Simulation summary

Task: estimate the DFT-PBEsol result for CsTlF$_{3}$ (#225) (-0.8% biaxial strain in the (110) plane).
Answer: mean atomic volume 21.0 A^3/atom

Task: estimate the PBEsol+D3(BJ) result for Ga2PSb (P-4m2).
Answer: mean atomic volume 23.7 A^3/atom

Q: What does DFT-PBEsol give for Ba$_{3}$Zr$_{2}$TiO$_{9}$ (#123) (-0.5% uniaxial strain along [110])?
A: The mean atomic volume is 14.0 A^3/atom.

Q: What does PBE+U give for CoRu2P2O10 (P21/c)?
A: The mean atomic volume is 11.8 A^3/atom.

Task: estimate the PBE+D3(BJ) result for W2MoS5Se (Cm) (-1% uniaxial strain along [010]).
Answer: mean atomic volume 17.7 A^3/atom

Experiment gives MnCoSi (Pnma) a volume of 12.34 Å³/atom (diffraction).
Q: What does MACE-MPA-0 (machine-learned potential) give for MnCoSi (#216)?
A: The mean atomic volume is 13.5 A^3/atom.

Q: What does DFT-r2SCAN give for Ga$_{2}$Al$_{3}$As$_{5}$ (#119) (at 6 GPa)?
A: The mean atomic volume is 21.3 A^3/atom.

Task: estimate the PBE+U result for Sr$_{2}$TiSnO$_{6}$ (#123) (at 4 GPa).
Answer: mean atomic volume 12.8 A^3/atom

Q: What does DFT (LDA) give for Mn$_{2}$OSe (#119) (remark: not the ground state)?
A: The mean atomic volume is 12.2 A^3/atom.

Task: estimate the DFT-PBEsol result for CuNi3In2 (P-6m2).
Answer: mean atomic volume 15.4 A^3/atom

Q: What does DFT-r2SCAN give for Pb₂Sn₂TeSSe₂ (P4/mmm, tetragonal) (ε_biax = +0.75% in the (100) plane)?
A: The mean atomic volume is 29.4 A^3/atom.

Q: What does DFT-r2SCAN give for TaW$_{2}$Mo$_{2}$ (#12) (-0.8% biaxial strain in the (001) plane)?
A: The mean atomic volume is 16.1 A^3/atom.